DFT results

[PBEsol] LaLuP₂ (R3̄m, #166): formation enthalpy = -1.55 eV atom⁻¹
[revTPSS] Pb5SSe3Te (I4mm), -2.25% uniaxial strain along [001], other dimensions held: calculated direct band gap = 0.321 eV
[HSE06] Ga₂InN₄Sc (Cm, #8): formation enthalpy = -0.43 eV atom⁻¹
[PBEsol] Cu₄W (I4/mmm, #139): C44 = 114.1 GPa, Poisson's ratio (Voigt–Reuss–Hill average) = 0.331, isotropic aggregate V_P = 4.986 km s⁻¹, polycrystalline transverse sound velocity = 2.508 km s⁻¹, Debye temperature from elastic constants = 363.0 K
[HISS] MgSnBr6 (R-3): calculated direct band gap = 2.643 eV
[r2SCAN] AgZn₂Zr₃ (P4/mmm, #123), (001) plane strained biaxially by +1.6%, remaining dimensions unchanged: minimum optical phonon frequency ω_min at the Γ point (imaginary modes negative) = 77.88 cm^-1
[HSE06] CaCd₃La₂ (P4/mmm, #123), using the CaLa₂Zn₃ cell parameters: calculated E_gap = 0.00 eV
[PBEsol+SOC] CoNi₇ (Fm3̄m, #225): net magnetization = 0.72 μ_B/atom
[PBEsol+D3(BJ)] CuF₆GaLi₂ (C2/m, #12): formation enthalpy = -2.38 eV atom⁻¹
[PBEsol] B₂O₆SnTi (R3̄, #148): V/N = 11.0 Å^3/atom
[QSGW] CClN (Pmmn, #59), external pressure of 6 GPa: calculated direct band gap = 9.600 eV
[HSE06] Mo₃Rh (P6₃/mmc, #194) (remark: doubtful: it includes the strain energy of another functional's geometry): formation enthalpy = 0.20 eV atom⁻¹
[PBEsol] BrFTl₂ (R3̄m, #166): CBM effective mass = 0.26 m0
[PET-OMAD-S (machine-learned potential)] c-boron nitride, uniaxially strained by +3.6% along [001] (remark: without LO-TO splitting): top zone-centre optical mode = 1034 cm^-1 [experiment: unstrained BN (zinc blende, F-43m): highest zone-centre phonon 1055 cm⁻¹ (UV Raman)]
[r2SCAN+rVV10] RbZnSbCl6 (P312): calculated direct band gap = 3.744 eV
[HSE06+D3(BJ)] AsS₂Sb₂ (C2/m, #12), external pressure of 3 GPa (remark: doubtful: the gap is so narrow that the bands may be crossed or inverted): calculated direct band gap = 0.348 eV
[vdW-DF3-opt2] AlCuMg₂ (Amm2, #38): V/N = 17.5 Å^3/atom
[PBEsol] CuScY (I4mm, #107): formation enthalpy = -0.11 eV atom⁻¹
[revTPSS] Au₅Ti (P6̄2m, #189): V/N = 16.7 Å^3/atom
[PBEsol] hafnium silicate (I4₁/amd, #141), (110) plane strained biaxially by +2%, remaining dimensions unchanged: minimum optical phonon frequency ω_min at the Γ point (imaginary modes negative) = 137.2 cm^-1
[r2SCAN] CsH₅K₂Na₂ (C2/m, #12): mean electronic dielectric constant ε_∞ = 2.739, static refractive index n(0) averaged over directions = 1.655
[SevenNet-0+D3(BJ) (machine-learned potential)] Ga₂In₂S₃Se (R3m, #160): V/N = 24.9 Å^3/atom
[MACE-MPA-0+D3(BJ) (machine-learned potential)] Cd₃Se₇Zn₄ (R3m, #160), biaxial ε_∥ = -1%, (0001) plane: minimum optical phonon frequency ω_min at the Γ point (imaginary modes negative) = 16.61 cm^-1
[PBEsol] NiRhV₆ (Pm3̄, #200): resistivity ρ at 300 K = 71.0 μΩ cm